DFT results

## double perovskite WMgCa2O6
DFT (r2SCAN) results
alloy formation enthalpy from the P21/c parent compounds Ca3WO6 and Mg3WO6: -68.42 meV/atom

## Ag(001) surface, film 8.3 angstroms in thickness
DFT-PBE results
density of electronic states g(E) within roughly 0.2 eV on either side of the Fermi level: 0.281 states/eV per atom

## rock salt HfC, boron replacing carbon, on 1 of 16 sublattice sites
DFT (LDA) results
density of electronic states g(E) within roughly 0.4 eV on either side of the Fermi level: 0.170 states/eV per atom

## CoScLiH5 (space group P4/nmm, tetragonal), hafnium replacing scandium, on 1 of 4 sublattice sites
PBE0 results
remark: doubtful
net μ_spin per cell: 0.500 μB
highest spin moment of any atom: 0.123 μB

## Hf3Si3P8 (space group Imm2, orthorhombic), tantalum replacing hafnium (site 1 of 2), on 1 of 6 sublattice sites
DFT (LDA) results
length of lattice vector a: 7.094 Å
length of lattice vector b: 7.444 Å
cell parameter along the c axis: 9.907 Å
average distance from the dopant site to its 6 nearest neighbors: 2.497 Å
volume change per atom: -1.651 %

## Janus SnSSe (space group P3m1, trigonal), two-dimensional crystal, 4L
PBE+D3 results
remark: doubtful
conduction band minimum below the vacuum level: 6.0 eV

## TaNbC2 (space group P3m1), V substituting for Ta, 1 in 9
DFT (r2SCAN) results
density of electronic states g(E) within roughly 0.4 eV on either side of the Fermi level: 0.707 states/eV per atom

## SnGe3Se4 (space group Pm), neutral Ge vacancy (site 1 of 3), 32-atom cell, from the pure elements
PET-OMat-S (machine-learned potential) results
remark: doubtful: it includes the strain energy of another functional's geometry
energy of formation: 0.9 eV

## hexagonal LuSi2
DFT-PBE results
atomic volume: 18 Å³ per atom
experiment: volume 16.31 Å³/atom (diffraction)

## InGaAlAs3 (space group P1), neutral Al-on-Ga antisite (site 2 of 2), 24-atom cell
HSE06@PBE results
computed largest Eg near the Fermi energy: 1.172 eV
computed HOMO-LUMO gap: 1.172 eV

## VAlO4(100) surface (space group I-4m2, tetragonal), film 7.4 angstroms in thickness
DFT (r2SCAN) results
remark: doubtful: it includes the strain energy of another functional's geometry
γ_surf: 0.4 J m-2

## SnHfGe2O8 (space group C222, orthorhombic), neutral germanium vacancy, 36-atom host supercell, chemical potentials taken from the elemental phases
DFT-PBE results
energy of formation: 10.3 eV

## HfAl3 (space group C2/m), Mo substituting for Hf, 1 in 8
revPBE results
density of electronic states g(E) within roughly 0.4 eV on either side of the Fermi level: 0.328 states/eV per atom

## Mo2WNbSe8 (space group Pmm2, orthorhombic), antimony replacing selenium (site 1 of 4), on 1 of 16 sublattice sites
r²SCAN+D3(BJ) results
density of electronic states g(E) within roughly 0.4 eV on either side of the Fermi level: 0.269 states/eV per atom

## Mo(110) surface, film 11.1 angstroms in thickness
r²SCAN+D3(BJ)-ATM+SOC results
density of electronic states g(E) within roughly 0.2 eV on either side of the Fermi level: 0.729 states/eV per atom

## wurtzite InN (space group P63mc), Eu substituting for In, 25% Eu
DFT (r2SCAN) results
net μ_spin per cell: 6 μB
highest spin moment of any atom: 6.043 μB